Simulation summary

Within PET-OMat-S (machine-learned potential), ZrRu2N3 [P-3m1, #164] is found to have an incompressibility of 290 GPa.
When Cd (P63/mmc) is measured, the bulk modulus is 46.7 GPa (298 K, isothermal). Within DFT (PBEsol), hcp Cd is found to have an incompressibility of 57 GPa.
Within PET-OMat-S (machine-learned potential), HfWMo2N4 [P2/m, #10] is found to have an incompressibility of 317 GPa.
ordered W0.25Mo0.75S2 [P-6m2, #187] was studied in GFN1-xTB (tight binding) (remark: doubtful: it relaxed to a cell whose proportions differ from the given one's by over 8%), where its incompressibility equals 56 GPa.
MgCdTe2 [P3m1] was studied in DFT-LDA, where its incompressibility equals 42 GPa.
Within PET-MAD-S 1.6 (machine-learned potential), ZrMoN2 [P-3m1, #164] is found to have an incompressibility of 262 GPa.
hexagonal Li3Sb [P63/mmc] was studied in PET-OMat-S (machine-learned potential), where its incompressibility equals 28 GPa.
Cr4ZnSnC2 [P-6m2, #187] was studied in SevenNet-l3i5 (machine-learned potential), where its incompressibility equals 156 GPa.
Within PET-OMat-S (machine-learned potential), YSc2N3 [C2/m] is found to have an incompressibility of 177 GPa.
GaTaC2 [P63mc, #186] was studied in PET-OMat-S (machine-learned potential), where its incompressibility equals 152 GPa.
Within SevenNet-0 (machine-learned potential), Li2HgSiTe4 [I-42m, #121] is found to have an incompressibility of 25 GPa.
NbW2VSi5 [Cm, #8] was studied in PET-OMat-S (machine-learned potential), where its incompressibility equals 194 GPa.
In the lab, Sn (Fd-3m) shows a bulk modulus of 43 GPa (diamond cubic (alpha)). α-Sn [Fd-3m, #227] was studied in GFN1-xTB (tight binding), where its incompressibility equals 59 GPa.
Within MEAM (force field), MnCo4Ni3 [P-4m2, #115] is found to have an incompressibility of 191 GPa.
Fe3Co4Ni5 [P2/m] was studied in MEAM (force field), where its incompressibility equals 203 GPa.
ordered In0.75Ga0.25Se [Pm, #6] was studied in PET-MAD-S 1.6+D3(BJ) (machine-learned potential), where its incompressibility equals 31 GPa.
WSnS3Se [P3m1, #156] was studied in PBE+D3(BJ), where its incompressibility equals 48 GPa.
Within DFT (PBEsol), TaTi3C4 [Pm-3m, #221] is found to have an incompressibility of 293 GPa.
In the lab, PbSe (Fm-3m) shows a bulk modulus of 47.9 GPa (rock salt, 298 K, high-pressure neutron powder diffraction). Within SevenNet-0 (machine-learned potential), rock-salt PbSe is found to have an incompressibility of 41 GPa.
Within PET-OMat-S (machine-learned potential), Ta2Nb2ZrWN6 [P-6, #174] is found to have an incompressibility of 280 GPa.
CdRuPBi [R3m] was studied in PET-OMAD-S (machine-learned potential), where its incompressibility equals 72 GPa.
Within PET-OMAD-S (machine-learned potential), Sn2Zn2Se3Te [P4/mmm, #123] is found to have an incompressibility of 60 GPa.
AuCu3-type ScIn3 was studied in r2SCAN meta-GGA, where its incompressibility equals 64 GPa.
TiTa3NbC5 [R3m, #160] was studied in SevenNet-l3i5 (machine-learned potential), where its incompressibility equals 293 GPa.
Within rev-vdW-DF2, Pb2CdCl6 [P3m1, #156] is found to have an incompressibility of 19 GPa.
Within GFN1-xTB (tight binding), ordered W0.75Mo0.25Se2 [P-6m2, #187] (remark: doubtful: it relaxed to a cell whose proportions differ from the given one's by over 8%) is found to have an incompressibility of 52 GPa.
SnSiO4 [Cmmm] was studied in DFT (PBE), where its incompressibility equals 205 GPa.
MnFeNi2 [Pmmm, #47] was studied in MACE-MPA-0 (machine-learned potential), where its incompressibility equals 153 GPa.
Within PET-OMAD-S (machine-learned potential), ScAlP2 [R-3m, #166] is found to have an incompressibility of 104 GPa.
MgCdZn2S4 [Pm, #6] was studied in MACE-MPA-0+D3(BJ) (machine-learned potential), where its incompressibility equals 69 GPa.
Ge2N2O [Cmc21, #36] was studied in MACE-MPA-0 (machine-learned potential), where its incompressibility equals 81 GPa.
Within MACE-MPA-0 (machine-learned potential), NbMnB4 [Pmmm, #47] is found to have an incompressibility of 210 GPa.